Simulation summary

crystal & symmetry & case & theory & mean atomic volume [Å³/atom] & expt. \\
\hline
Ba3Ga4O9 & P-1 & - & HSE06+D3 & 16.3 & - \\
GeP$_{4}$Se$_{8}$ & F-43m, No. 216 & - & r²SCAN+rVV10 & 23.6 & - \\
Sr$_{8}$Ca$_{15}$VSb$_{16}$ & Cm, No. 8 & - & HSEsol & 35.0 & - \\
Co$_{16}$Ru$_{47}$Cu & Cm, No. 8 & - & r2SCAN meta-GGA & 12.8 & - \\
Au$_{2}$C$_{3}$S$_{3}$ & C2/m, No. 12 & - & r2SCAN meta-GGA & 17.8 & - \\
Hf$_{4}$NiGa & P4/mcc, No. 124 & - & DFT (PBEsol) & 18.3 & - \\
Zr$_{3}$Mn$_{8}$Al & P3m1, No. 156 & - & r2SCAN meta-GGA & 15.8 & - \\
PbO & Fm-3m, No. 225 & no spin & r2SCAN meta-GGA & 17.7 & PbO (P4/nmm): volume 19.88 Å³/atom (300 K, diffraction) \\
BaCuBr$_{3}$ & P2$_{1}$/c, No. 14 & - & r²SCAN+rVV10 & 29.5 & - \\
beta-AgAlO$_{2}$ & - & - & r²SCANh & 12.7 & volume 12.73 Å³/atom (diffraction) \\
Al$_{3}$BC$_{3}$ & P6$_{3}$cm, No. 185 & - & r2SCAN meta-GGA & 11.4 & - \\
ilmenite-type MnGeO3 & R-3 & - & HSE06 hybrid DFT & 10.4 & MnGeO3 (Pbca): volume 12.20 Å³/atom (diffraction) \\
K2Ag2GeSe4 & Fddd & - & r²SCAN+rVV10 & 27.2 & - \\
Nb$_{2}$N$_{3}$ & Pnma, No. 62 & - & revTPSS & 10.0 & - \\
Ni$_{3}$AlO$_{6}$ & P-3m1, No. 164 & - & r2SCAN meta-GGA & 9.8 & - \\
Lu$_{2}$Be$_{2}$GeO$_{7}$ & P-42$_{1}$m, No. 113 & - & r2SCAN meta-GGA & 10.5 & - \\
AgZnGaS$_{3}$ & Cm, No. 8 & - & r2SCAN meta-GGA & 20.9 & - \\
RbTl$_{3}$O$_{5}$ & Pnma, No. 62 & - & r2SCAN meta-GGA & 16.9 & - \\
WCd7Zn8Si16P32 & I-4 & - & r2SCAN meta-GGA & 20.0 & - \\
Sc$_{4}$HfN$_{5}$ & Immm, No. 71 & - & r2SCAN meta-GGA & 11.4 & - \\
MnZn$_{15}$Ge$_{16}$P$_{32}$ & I-4, No. 82 & - & r2SCAN meta-GGA & 20.0 & - \\
Pr$_{2}$TeO$_{6}$ & P2$_{1}$2$_{1}$2$_{1}$, No. 19 & - & r2SCAN meta-GGA & 14.8 & - \\
Zr2SiN & P63/mmc & - & r2SCAN meta-GGA & 15.5 & - \\
SrNi$_{4}$As$_{2}$ & P4$_{2}$/mnm, No. 136 & - & r2SCAN meta-GGA & 14.7 & - \\